Simulation summary

| crystal | space group | system | method | remark | result | measured |
|---|---|---|---|---|---|---|
| monoclinic ordered HfZr<sub>0.25</sub>Ti<sub>0.75</sub>O | Cm, No. 8 | -1.6% biaxial strain in the (010) plane | DFT (PBEsol) | - | average DOS within approximately ±0.4 eV of the Fermi level 0.367 states/eV per atom; strain energy E<sub>s</sub> 9.049 meV/atom; average in-plane normal stress (+ tensile, − compressive) -6.596 GPa | - |
| ScNi5 | P6/mmm | - | DFT (PBEsol) | - | mass per unit volume 7.595 g cm⁻³; mean nearest-neighbour distance 2.411 angstrom; cell length a 4.677 angstrom; cell length c 3.906 angstrom; first-shell ⟨d⟩ at the Ni site 2.362 angstrom | a = 4.69, c = 3.887 Å (diffraction) |
| In7AlN8 | Amm2 | - | DFT (PBEsol) | - | elastic Debye temperature θ<sub>D</sub> 400.6 K | - |
| tetragonal AgGaSe<sub>2</sub> | P4<sub>2</sub>/m, No. 84 | - | r2SCAN0 | - | calculated E<sub>g</sub> 4.34 eV | AgGaSe2 (I-42d): band gap = 1.8 eV (powder, optical band gap) |
| tetragonal LuScCu<sub>2</sub>O<sub>2</sub>Se<sub>2</sub> | P4mm, No. 99 | -1.5% uniaxial strain along [110] | SevenNet-0+D3(BJ) (machine-learned potential) | - | cell volume per atom 14.7 A^3/atom | - |
| monoclinic CrMoPAs<sub>3</sub> | Cm, No. 8 | - | PET-OMat-S (machine-learned potential) | - | lowest optical-branch frequency at the BZ center (negative for an imaginary mode) 134.4 cm⁻¹ | - |
| tetragonal RuPtCoAl<sub>3</sub> | P4mm, No. 99 | +3% biaxial strain in the (001) plane | DFT (PBEsol) | - | cell volume per atom 13.4 A^3/atom | - |
| BeSnPBi | Cc | - | HSE06 hybrid DFT | - | lowest optical-branch frequency at the BZ center (negative for an imaginary mode) 59.56 cm⁻¹ | - |
| hexagonal BaMoSe<sub>3</sub> | P6<sub>3</sub>/mmc, No. 194 | - | HSE06 hybrid DFT | - | total magnetic moment per atom 0.30 μ_B/atom | - |
| trigonal CoAu<sub>2</sub>NiIn | P3m1, No. 156 | on the lattice of CoAu2AgIn | r2SCAN meta-GGA | - | total magnetic moment per atom 0.47 μ_B/atom | - |
| monoclinic Mn<sub>2</sub>TaS<sub>4</sub> | C2/m, No. 12 | - | r2SCAN meta-GGA | doubtful: it relaxed to a cell whose proportions differ from the given one's by over 8% | total magnetic moment per atom 1.33 μ_B/atom | - |
| hexagonal SnS | P6<sub>3</sub>/mmc, No. 194 | - | DFT (PBEsol) | - | formation enthalpy -0.38 eV/atom | SnS (Pnma): formation enthalpy = -110 kJ/mol (298 K, thermochemical tables) |